Computed values

According to HSE, rhombohedral barium scandium hafnium oxide (BaSc<sub>2</sub>HfO<sub>6</sub>) in R32 has a theoretical smallest direct gap of 4.228 eV.

At the GGA-PBE level, a free-standing 2D crystal of chromium iron bromide (CrFeBr<sub>6</sub>) (+0.8% biaxial strain in its plane) (remark: not the ground state) shows a net magnetic moment of 1.00 μB/atom.

According to BLYP, MgTe in F-43m has a volume of 36.1 Å³/atom. In experiments on MgTe (P63mc), the volume is 32.42 Å³/atom (diffraction).

At the GGA-PBEsol level, orthorhombic Ta-Mo compound TaMo in Cmmm shows a lattice constant a of 3.196 Å, a lattice constant b of 4.616 Å, a lattice constant c of 4.433 Å, a density of 14.06 g/cm³ and a mean distance to the nearest neighbour of 2.732 Å.

At the GGA-PBEsol level, monoclinic Na<sub>6</sub>SiWO<sub>8</sub> in P2 (+0.5% biaxial strain in the (100) plane) (remark: doubtful) shows a hole mass (harmonic mean over directions) of 2.886 m_e.

According to PBE+D3(BJ), monoclinic ordered In<sub>0.5</sub>Ga<sub>0.5</sub>S in Pm has a density of 4.364 g/cm³, a mean distance to the nearest neighbour of 2.379 Å, a lattice constant a of 6.463 Å, a lattice constant b of 3.709 Å, a lattice constant c of 8.179 Å and a β of the conventional cell of 105.2 °.

At the SevenNet-0 (machine-learned potential) level, Ga3PAs2 in P3m1 shows a volume of 22.7 Å³/atom.

At the r²SCAN level, PrBi2O4I in P4/mmm shows a density of states within about 0.2 eV of the Fermi level of 0.120 states/eV per atom, a spin polarisation near the Fermi level of 83.94 % and a largest spin moment on one atom of 1.887 μB.

According to GGA-PBEsol, orthorhombic Pt-Co-Al compound PtCo<sub>4</sub>Al<sub>7</sub> in Pmmm (remark: doubtful: it includes the strain energy of another functional's geometry) has a formation energy of -0.39 eV/atom.

At the PBE+D3(BJ) level, monoclinic ordered ZrSe<sub>0.75</sub>S<sub>1.25</sub> in Cm shows a density of 4.606 g/cm³, a mean distance to the nearest neighbour of 2.580 Å, a lattice constant a of 12.72 Å, a lattice constant b of 7.348 Å, a lattice constant c of 5.879 Å and a β of the conventional cell of 90.36 °.

At the PBE+SOC level, trigonal ordered Ta<sub>0.5</sub>Nb<sub>0.5</sub>C in P-3m1 shows a density of states within about 0.2 eV of the Fermi level of 0.443 states/eV per atom and a mean Fermi velocity of 4.307 10⁵ m/s.

According to mBJ, monoclinic ordered Al<sub>0.75</sub>In<sub>0.25</sub>N in Cm (-1.5% uniaxial strain along [010]) (remark: doubtful) has a hole mass (harmonic mean over directions) of 1.196 m_e.

At the GFN1-xTB (tight binding) level, monoclinic indium gallium aluminum nitride (In<sub>2</sub>GaAlN<sub>4</sub>) in Pc (-0.8% biaxial strain in the (001) plane) shows a volume of 14.5 Å³/atom.

At the GGA-PBEsol level, ReNiPt4Ga2 in R-3m (remark: doubtful) shows a largest spin moment on one atom of 1.039 μB.

At the GGA-PBE level, cubic V-Ru-Fe-Ga compound V<sub>2</sub>Ru<sub>3</sub>FeGa<sub>2</sub> in Pn-3m shows a volume of 13.2 Å³/atom.

At the MACE-MPA-0 (machine-learned potential) level, orthorhombic Ge<sub>2</sub>BiTaO<sub>6</sub> in Amm2 shows a volume of 16.0 Å³/atom.

According to GGA-PBEsol, Al3Ta3N8 in Pm has a shortest distance from N to its first shell of neighbours of 1.845 Å and a longest distance from N to its first shell of neighbours of 2.176 Å.

At the GGA-PBE level, rhombohedral thallium scandium selenide (TlScSe<sub>2</sub>) in R-3m shows a theoretical smallest direct gap of 1.086 eV.

At the AM05+U level, CuGaSSe in Cc shows a mean electron effective mass of 0.13 m_e.

At the PBE+U level, monoclinic FeCoAs<sub>2</sub>O<sub>8</sub> in C2 shows a volume of 9.8 Å³/atom.

According to r²SCAN, monoclinic ordered Si<sub>2.5</sub>Ge<sub>0.5</sub>N<sub>4</sub> in Cc (+1% biaxial strain in the (001) plane) has a lattice constant a of 7.883 Å, a lattice constant b of 13.70 Å, a lattice constant c of 5.645 Å, a density of 3.543 g/cm³, a mean distance to the nearest neighbour of 1.741 Å and a shortest distance from N to its first shell of neighbours of 1.719 Å.

At the GGA-PBE level, hexagonal ordered Mg<sub>0.625</sub>Hg<sub>0.375</sub> in P6<sub>3</sub>/mcm (+4.5% shear strain between [1-100] and [11-20]) shows a mean distance to the nearest neighbour of 2.850 Å, a shortest distance from Mg to its first shell of neighbours of 2.798 Å and a longest distance from Mg to its first shell of neighbours of 3.822 Å.

At the PET-OMat-S (machine-learned potential) level, orthorhombic Ni-Co-Sn compound Ni<sub>3</sub>Co<sub>3</sub>Sn<sub>2</sub> in Pmm2 shows a formation energy of -0.02 eV/atom.

According to optB88-vdW, W7Re in C2/m has a density of states within about 0.2 eV of the Fermi level of 0.616 states/eV per atom.

According to GGA-PBEsol, a free-standing 2D crystal of bismuth indium bromide (BiInBr<sub>6</sub>) (+2.4% biaxial strain in its plane) has a lowest optical phonon at the zone centre (negative if imaginary) of 27.76 cm⁻¹.

At the r²SCAN level, Ti<sub>2</sub>CSn MAX phase shows a lowest optical phonon at the zone centre (negative if imaginary) of 70.57 cm⁻¹.

According to r²SCAN, D023 ZrAl3 in I4/mmm (at 5 GPa) has a lattice constant a of 3.945 Å, a lattice constant c of 16.96 Å, a density of 4.333 g/cm³, a mean distance to the nearest neighbour of 2.791 Å, a shortest distance from Al to its first shell of neighbours of 2.789 Å and a longest distance from Al to its first shell of neighbours of 2.971 Å. In experiments on ZrAl3 (D0_23, I4/mmm) at ambient pressure, a = 4.01, c = 17.3 Å. In experiments on ZrAl3 (tetragonal, I4/mmm) at ambient pressure, the density is 4.1 g/cm³.

According to GGA-PBE, orthorhombic indium gallium phosphide (InGa<sub>2</sub>P<sub>3</sub>) in Cmc2<sub>1</sub> (+2% uniaxial strain along [100], other dimensions held) has a hole mass (harmonic mean over directions) of 0.192 m_e, an energy relative to the unstrained cell of 3.322 meV/atom and a uniaxial stress, positive in tension of 2.440 GPa.

At the LAK level, tetragonal hafnium(IV) silicate (HfSiO<sub>4</sub>) in I4<sub>1</sub>/amd (+3.6% uniaxial strain along [100]) shows a theoretical band gap of 5.81 eV. In the lab, unstrained HfSiO4 (amorphous) shows a band gap of 6.0 eV.

At the revPBE+D3(BJ) level, monoclinic Zn<sub>2</sub>GeSiN<sub>4</sub> in Pc (+3% biaxial strain in the (010) plane, other dimensions held) (remark: doubtful) shows a hole mass (harmonic mean over directions) of 1.138 m_e.

At the r²SCAN level, body-centered cubic vanadium metal shows a volume of 13.3 Å³/atom. In the lab, it shows a volume of 13.86 Å³/atom (diffraction).

At the LDA level, hexagonal boron nitride (-1% biaxial strain in the (0001) plane) shows an energy relative to the unstrained cell of 6.333 meV/atom and a mean in-plane stress, positive in tension of -11.88 GPa.